HSE06 gives In₆PAs₃Sb₂ (space group P3m1, No. 156) a calculated gap between filled and empty levels of 0.120 eV.

r²SCAN predicts that an In dopant on a Mg site (site 2 of 2) in CdMg₂ZnTe₄ (space group Cm, No. 8) (25% In) (remark: doubtful) has a lattice constant a of 16.84 Å.

PBE predicts that a neutral Mo-site vacancy in a sheet of MoSTe (under +1% of biaxial strain in its plane, 36-atom cell) (remark: doubtful) has an electron affinity of 4.33 eV.

PBE predicts that InGa2Bi3 (space group P3m1) (remark: doubtful) has a density of states within about 0.4 eV of the Fermi level of 0.150 states/eV per atom.

SevenNet-0 (machine-learned potential) gives PbCdSeTe (space group R3m, No. 160) a shear modulus (Hill average) of 14.84 GPa, a Young's modulus (Hill average) of 40.06 GPa, an elastic constant C11 of 58.86 GPa, an elastic constant C12 of 35.71 GPa, an elastic constant C13 of 35.29 GPa and an elastic constant C33 of 69.72 GPa.

WC gives the (110) surface of rock-salt HfN (space group Fm-3m) (9.5 Å film) a calculated band gap of 0.00 eV. Experimentally, bulk HfN (Fm-3m) has a band gap of 0 eV (a metal, no gap).

PBE+U gives a Li dopant on a Ni site in NiO (space group R3̄m, No. 166) (1 in 14) a net spin moment of the cell of 1 μB and a largest spin moment on one atom of 1.627 μB.

PBE+D3(BJ) gives the (101) surface of Na2Zn (space group I4/mcm) (6.7 Å film) (remark: doubtful) a density of states within about 0.2 eV of the Fermi level of 0.518 states/eV per atom.

PBE+rVV10L predicts that TiMo(1 0 0) surface (space group Cmmm, No. 65) (4.8 Å film) has a density of states within about 0.2 eV of the Fermi level of 1.390 states/eV per atom.

PET-OMat-S (machine-learned potential) predicts that the (11-20) surface of TiMoC (space group P3m1) (7.5 Å film) has a surface energy of 3.03 J/m².

PBEsol gives the (11-20) surface of CoAl (space group R-3m) (9.4 Å film) a mean distance to the nearest neighbour of 2.427 Å, a distance between the film's outermost nuclei of 8.233 Å and a shortest distance between two atoms of 2.328 Å.

AM05 gives a neutral Hf-on-Nb antisite defect in HfNbAlC (space group P3̄m1, No. 164) (32-atom cell) a density of states within about 0.4 eV of the Fermi level of 0.350 states/eV per atom.

PBE gives EuGe2-type CaSi₂(112̄0) surface (9.7 Å film) a density of states within about 0.2 eV of the Fermi level of 0.264 states/eV per atom.

PBEsol predicts that Cr(1 1 0) surface (space group Im3̄m, No. 229) (4.0 Å film) (remark: doubtful) has a density of states within about 0.2 eV of the Fermi level of 1.271 states/eV per atom.

PBE gives an In dopant on an Al site in AlSb (space group F4̄3m, No. 216) (1 in 16) (remark: doubtful: it includes the strain energy of another functional's geometry) a substitution energy of 0.18 eV.

LDA gives rock-salt ZrC(0 0 1) surface (space group Fm3̄m, No. 225) (7.1 Å film) (remark: doubtful: it includes the strain energy of another functional's geometry) a surface energy of 2.06 J/m². Experimentally, ZrC (Fm-3m) has a mean surface energy of 0.9 J/m².